Calculated properties

crystal & symmetry & system & lab value & theory & result \\
\hline
MgAgGaSe$_3$ & No. 8 & - & - & r2SCAN & a-axis lattice constant 13.75 Å; unit cell dimension b 4.076 Å; unit-cell edge length c 6.024 Å; crystal density 4.786 g cm⁻³; average nearest-neighbor distance 2.465 Å; ∠(a, c) of the conventional cell 115.6 degrees \\
RhCo$_3$Ni$_2$Al$_6$ & No. 139 & - & - & PBEsol & a-axis lattice constant 4.060 Å; unit-cell edge length c 17.15 Å; crystal density 6.566 g cm⁻³; average nearest-neighbor distance 2.467 Å \\
ScBN$_2$ & No. 12 & uniaxial strain ε = -2% along [100] & - & r2SCAN & a-axis lattice constant 10.93 Å; unit cell dimension b 2.708 Å; unit-cell edge length c 5.548 Å; crystal density 3.755 g cm⁻³; average nearest-neighbor distance 1.634 Å; min. N–1NN distance 1.404 Å \\
Mg$_2$Ru$_3$O$_8$ & No. 12 & - & - & r2SCAN & a-axis lattice constant 10.66 Å; unit cell dimension b 5.582 Å; crystal density 5.626 g cm⁻³; average nearest-neighbor distance 1.993 Å; ∠(a, c) of the conventional cell 110.3 degrees \\
CaRuCuSi$_2$ & No. 119 & under biaxial strain of -1.5% in the (001) plane & - & r2SCAN & a-axis lattice constant 3.957 Å; unit-cell edge length c 10.26 Å; crystal density 5.390 g cm⁻³; average nearest-neighbor distance 2.512 Å; min. Ru–1NN distance 2.373 Å; longest center-to-vertex distance in the Ru coordination polyhedron 2.373 Å \\
perovskite LaLuO$_3$ & - & under biaxial strain of -2.4% in the (100) plane & - & r2SCAN & a-axis lattice constant 6.141 Å; unit cell dimension b 8.186 Å; unit-cell edge length c 5.686 Å; crystal density 8.410 g cm⁻³; average nearest-neighbor distance 2.220 Å; min. O–1NN distance 2.188 Å \\
PuGe$_2$ & No. 15 & - & PuGe2 (ThSi2 type, I41/amd): density 10.98 g/cm³ (Ge-rich, X-ray density) & PBEsol & a-axis lattice constant 5.597 Å; unit cell dimension b 5.593 Å; unit-cell edge length c 8.321 Å; crystal density 10.54 g cm⁻³ \\
InSc$_4$N$_5$ & No. 87 & under biaxial strain of +1.5% in the (001) plane & - & r2SCAN & a-axis lattice constant 7.295 Å; unit-cell edge length c 4.493 Å; crystal density 5.065 g cm⁻³; average nearest-neighbor distance 2.232 Å; min. In–1NN distance 2.246 Å; longest center-to-vertex distance in the In coordination polyhedron 2.385 Å \\
chalcopyrite CuAlS$_2$ & No. 122 & under biaxial strain of +1% in the (110) plane & unstrained CuAlS2 (chalcopyrite, I-42d): a = 5.323, c = 10.44 Å (298 K), density 3.47 g/cm³ & r2SCAN & a-axis lattice constant 5.300 Å; unit-cell edge length c 10.57 Å; crystal density 3.461 g cm⁻³; average nearest-neighbor distance 2.278 Å; min. Cu–1NN distance 2.314 Å; longest center-to-vertex distance in the Cu coordination polyhedron 2.320 Å \\
VMo$_2$S$_4$ & No. 12 & uniaxial strain ε = +1.2% along [001] & - & PBEsol & a-axis lattice constant 12.50 Å; unit cell dimension b 3.146 Å; unit-cell edge length c 6.030 Å; crystal density 5.713 g cm⁻³; average nearest-neighbor distance 2.373 Å; min. S–1NN distance 2.365 Å \\
C$_{10}$H$_{14}$MgN$_4$O$_8$ & No. 2 & under biaxial strain of +0.75% in the (001) plane & - & HSE06+D3 & a-axis lattice constant 5.295 Å; unit cell dimension b 7.341 Å; unit-cell edge length c 9.462 Å; crystal density 1.647 g cm⁻³; average nearest-neighbor distance 1.140 Å; min. H–1NN distance 0.973 Å \\
SbNO2F6 & Cmmm & at 2 GPa & SbNO2F6 (Cmmm): a = 6.812, b = 7.352, c = 5.566 Å (150 K, X-ray diffraction, on the paper's own axes) & HSE06+D3 & a-axis lattice constant 6.798 Å; unit-cell edge length c 5.545 Å; crystal density 3.671 g cm⁻³; average nearest-neighbor distance 1.659 Å; min. Sb–1NN distance 1.882 Å; longest center-to-vertex distance in the Sb coordination polyhedron 1.895 Å \\
BaLaTi$_2$N$_5$ & No. 123 & uniaxial strain ε = +0.5% along [001] & - & r2SCAN & a-axis lattice constant 3.972 Å; unit-cell edge length c 8.181 Å; crystal density 5.687 g cm⁻³; average nearest-neighbor distance 2.148 Å; min. N–1NN distance 1.909 Å; longest center-to-vertex distance in the N coordination polyhedron 2.047 Å \\
Cs$_2$RbMnO$_4$ & No. 44 & parallel spins & - & PBEsol & a-axis lattice constant 6.273 Å; unit cell dimension b 8.508 Å; unit-cell edge length c 6.646 Å; crystal density 4.403 g cm⁻³; average nearest-neighbor distance 2.099 Å \\
TlAlPo$_2$ & No. 140 & - & - & HSE06 & a-axis lattice constant 8.785 Å; unit-cell edge length c 6.990 Å; crystal density 7.995 g cm⁻³; average nearest-neighbor distance 2.931 Å; min. Tl–1NN distance 3.495 Å; longest center-to-vertex distance in the Tl coordination polyhedron 3.699 Å \\
Mn$_5$Fe$_2$Ni$_7$ & No. 123 & - & - & PBEsol & a-axis lattice constant 2.923 Å; unit-cell edge length c 18.98 Å; crystal density 8.159 g cm⁻³; average nearest-neighbor distance 2.467 Å \\
Sc4As2Se3 & C2/m & +1.5% uniaxial strain along [010] & - & HSE06 & a-axis lattice constant 12.79 Å; unit cell dimension b 3.952 Å; unit-cell edge length c 9.645 Å; crystal density 4.476 g cm⁻³; average nearest-neighbor distance 2.633 Å; min. As–1NN distance 2.547 Å \\
T′-La2CuO4 & I4/mmm & - & a = 3.778, c = 13.093 Å (tetragonal K2NiF4 type); La2CuO4 (Cmce): density 7.03 g/cm³ (single crystal, annealed in N2) & r2SCAN & a-axis lattice constant 3.992 Å; unit-cell edge length c 12.60 Å; crystal density 6.705 g cm⁻³; average nearest-neighbor distance 2.210 Å; min. O–1NN distance 1.996 Å; longest center-to-vertex distance in the O coordination polyhedron 2.371 Å \\
Hg$_4$Zn$_2$S$_3$Te$_3$ & No. 156 & pressurized to 1.5 GPa & - & r2SCAN & a-axis lattice constant 4.273 Å; unit-cell edge length c 20.94 Å; crystal density 7.082 g cm⁻³; average nearest-neighbor distance 2.500 Å; min. S–1NN distance 2.299 Å; longest center-to-vertex distance in the S coordination polyhedron 2.603 Å \\
TiNi2Ga & P4/mmm & -1.6% biaxial strain in the (001) plane & - & r2SCAN & a-axis lattice constant 2.974 Å; unit-cell edge length c 5.688 Å; crystal density 7.758 g cm⁻³; average nearest-neighbor distance 2.533 Å; min. Ni–1NN distance 2.528 Å; longest center-to-vertex distance in the Ni coordination polyhedron 2.974 Å \\
Ba$_3$Ge$_4$ & No. 71 & - & - & r2SCAN & a-axis lattice constant 4.290 Å; unit cell dimension b 5.076 Å; unit-cell edge length c 19.66 Å; crystal density 5.451 g cm⁻³; average nearest-neighbor distance 2.955 Å; min. Ge–1NN distance 2.574 Å \\
C$_{17}$H$_{10}$FN$_3$O$_2$ & No. 2 & - & a = 5.803, b = 7.565, c = 15.752 Å (single crystal, 293 K, single-crystal X-ray diffraction, on the paper's own axes) & rVV10 & a-axis lattice constant 5.642 Å; unit cell dimension b 7.345 Å; unit-cell edge length c 15.70 Å; crystal density 1.599 g cm⁻³; average nearest-neighbor distance 1.190 Å; min. F–1NN distance 1.380 Å \\
CsY$_2$TlSe$_4$ & No. 187 & - & - & HSE06 & a-axis lattice constant 4.201 Å; unit-cell edge length c 16.09 Å; crystal density 5.609 g cm⁻³; average nearest-neighbor distance 3.028 Å \\
Fe$_3$Pt$_2$PdNi$_6$ & No. 25 & pressurized to 5 GPa & - & PBEsol & a-axis lattice constant 3.589 Å; unit cell dimension b 3.623 Å; unit-cell edge length c 10.75 Å; crystal density 12.08 g cm⁻³; average nearest-neighbor distance 2.498 Å; min. Pt–1NN distance 2.535 Å \\
MgLa$_3$N & No. 47 & under biaxial strain of -2% in the (010) plane & - & r2SCAN & a-axis lattice constant 3.632 Å; unit cell dimension b 5.240 Å; unit-cell edge length c 7.196 Å; crystal density 5.518 g cm⁻³; average nearest-neighbor distance 2.759 Å; min. N–1NN distance 2.526 Å \\
VPdAu & Pmmm & -2% uniaxial strain along [001] & - & r2SCAN & a-axis lattice constant 2.808 Å; unit cell dimension b 3.886 Å; unit-cell edge length c 8.179 Å; crystal density 13.19 g cm⁻³; average nearest-neighbor distance 2.707 Å; min. Pd–1NN distance 2.654 Å \\
SnGe$_3$S$_4$ & No. 47 & - & - & r2SCAN & a-axis lattice constant 3.881 Å; unit cell dimension b 5.511 Å; unit-cell edge length c 7.797 Å; crystal density 4.628 g cm⁻³; average nearest-neighbor distance 2.712 Å; min. Sn–1NN distance 2.756 Å \\
InAl$_7$N$_2$P$_6$ & No. 25 & - & - & r2SCAN & a-axis lattice constant 3.708 Å; unit cell dimension b 7.456 Å; unit-cell edge length c 10.46 Å; crystal density 2.972 g cm⁻³; average nearest-neighbor distance 2.172 Å; min. Al–1NN distance 1.982 Å \\
GeSbTe$_3$ & No. 160 & under biaxial strain of +4.5% in the (0001) plane & - & r2SCAN+rVV10 & a-axis lattice constant 4.281 Å; unit-cell edge length c 28.77 Å; crystal density 6.296 g cm⁻³; average nearest-neighbor distance 2.975 Å; min. Ge–1NN distance 2.860 Å; longest center-to-vertex distance in the Ge coordination polyhedron 3.104 Å \\
La3Pd2Ge4 & C2/m & +0.5% uniaxial strain along [010] & - & r2SCAN & a-axis lattice constant 11.44 Å; unit cell dimension b 4.355 Å; unit-cell edge length c 8.589 Å; crystal density 7.284 g cm⁻³; average nearest-neighbor distance 2.727 Å; min. La–1NN distance 3.232 Å \\
orthorhombic CsPbBr$_3$ & - & - & a = 8.206, b = 8.258, c = 11.757 Å (orthorhombic perovskite, 300 K, Pbnm setting, powder XRD, on the paper's own axes), density 4.87 g/cm³ (orthorhombic, 300 K) & r2SCAN & a-axis lattice constant 9.848 Å; unit cell dimension b 4.610 Å; unit-cell edge length c 16.94 Å; crystal density 5.006 g cm⁻³; average nearest-neighbor distance 3.117 Å; min. Br–1NN distance 2.867 Å \\
AlSCl & No. 160 & uniaxial strain ε = +1.6% along [11$\bar{2}$0] & unstrained AlSCl (orthorhombic): density 1.87 g/cm³ & HSE06+D3 & a-axis lattice constant 3.627 Å; unit-cell edge length c 18.81 Å; crystal density 2.174 g cm⁻³; average nearest-neighbor distance 2.150 Å; min. Al–1NN distance 2.077 Å; longest center-to-vertex distance in the Al coordination polyhedron 2.310 Å \\